{"compound": "YAg", "space_group": "Cmcm, no. 63", "method": "SevenNet-0 (machine-learned potential)", "mean atomic volume [A^3/atom]": 24.8, "experimental value": "YAg (Pm-3m): volume = 23.70 Å³/atom (diffraction)"}
{"compound": "Hf2Sn", "space_group": "I4/mmm, no. 139", "system": "(001) plane strained biaxially by +1.5%", "method": "MACE-MPA-0 (machine-learned potential)", "mean atomic volume [A^3/atom]": 22.0}
{"compound": "Cs3RhF6", "space_group": "C2/m, no. 12", "system": "-2% [010] uniaxial strain", "method": "r2SCAN meta-GGA", "mean atomic volume [A^3/atom]": 21.2}
{"compound": "BaRhAsO6", "space_group": "P-31c, no. 163", "method": "MACE-MPA-0 (machine-learned potential)", "mean atomic volume [A^3/atom]": 15.1}
{"compound": "TiMo2S6", "space_group": "Cm, no. 8", "system": "(100) plane strained biaxially by -1%", "method": "rev-vdW-DF2", "mean atomic volume [A^3/atom]": 17.7}
{"compound": "silver tetracyanoborate", "space_group": "P-43m, no. 215", "method": "DFT (PBEsol)", "mean atomic volume [A^3/atom]": 18.4}
{"compound": "MgAg2MnO4", "space_group": "P2/m", "system": "-0.75% biaxial strain in the (001) plane", "method": "r2SCAN meta-GGA", "mean atomic volume [A^3/atom]": 11.7}
{"compound": "Cu2CdGeTe4", "space_group": "I-42m", "method": "DFT (PBEsol)", "mean atomic volume [A^3/atom]": 27.9}